How well do first-principles methods describe C6H8Cl4N4Pd (P21/c)?

Volume: calculated: r2SCAN+rVV10 11.83 Å³/atom | lab: 12.05 Å³/atom (293 K, diffraction)